DFT results

With r²SCAN, we obtain for orthorhombic perovskite CdSnO₃ (+2.25% uniaxial deformation along [010], cell otherwise fixed) a calculated smallest direct gap of 1.385 eV. When unstrained CdSnO3 (Pnma) is measured, the band gap is 3.0 eV (powder).
With PBE, we obtain for LuAlO₃ (space group No. 12) (pressurized to 4 GPa) (remark: doubtful) a hole mass (harmonic mean over directions) of 1.253 m_e.
With PBEsol, we obtain for TaMo (space group No. 221) (+5.4% [001]/[110] shear strain) (remark: without LO-TO splitting) a highest zone-center phonon of 238 cm-1.
With PBE, we obtain for zinc-blende GaP (space group F-43m) (remark: without LO-TO splitting) a highest zone-center phonon of 345 cm-1. As measured, GaP (F-43m) has a highest zone-centre phonon of 367.3 cm⁻¹ (zinc blende, 300 K, Raman scattering).
With LDA, we obtain for CaO₂ (space group No. 139) a volume of 11 Å³/atom.
Calculations on SrPbTi₂O₆ (space group No. 107) with MACE-MPA-0 (machine-learned potential) yield an elastic constant C11 of 279.9 GPa, an elastic constant C12 of 75.45 GPa, an elastic constant C13 of 71.86 GPa, an elastic constant C33 of 78.76 GPa and an elastic constant C44 of -0.34 GPa.
With PBEsol, we obtain for TiTaC₂ (space group No. 12) (under uniaxial strain of +0.75% in the [001] direction) a density of states within about 0.2 eV of the Fermi level of 0.288 states/eV per atom, an energy relative to the unstrained cell of 0.806 meV/atom and a uniaxial stress, positive in tension of 3.803 GPa.
Calculations on a two-dimensional (2D) nanosheet of AuBr with PBE0@PBE yield an electron affinity of 2.6 eV.
Calculations on K₄PtNi (space group No. 166) (under uniaxial strain of -1% in the [11̄00] direction) with PBEsol yield a volume of 36 Å³/atom.
Calculations on HfMoCN (space group No. 160) with PBE yield a volume of 11 Å³/atom.
With PBE, we obtain for α-PbO2-type GeO₂ (space group No. 60) an electron effective mass of 0.17 m_e.
With PBEsol, we obtain for SiO2 (space group Ima2) (+0.75% uniaxial strain along [100]) a calculated smallest direct gap of 5.952 eV. Experiment gives unstrained SiO2 (P42/mnm) an optical gap of 8.75 eV (single crystal, 290 K, optical absorption threshold).